According to HSE06, La2Ru2Zn in Immm has a mean density of states in a window of roughly ±0.2 eV centred on E_F of 0.401 states/eV per atom. At the GLLB-SC level, magnesium zinc oxide (MgZnO2) in #160 (at 4 GPa) shows a computed E_g (direct) of 3.950 eV. When MgZnO2 (alloy, P63mc) is measured, the band gap is 4.5 eV (film). At the SevenNet-0 (machine-learned potential) level, Ca2SiF8 in C2/m shows a minimum optical phonon frequency ω_min at the Γ point (imaginary modes negative) of 96.68 cm⁻¹. According to PBEsol, CdZn3S3Te in #156 has a computed bandgap of 0.17 eV.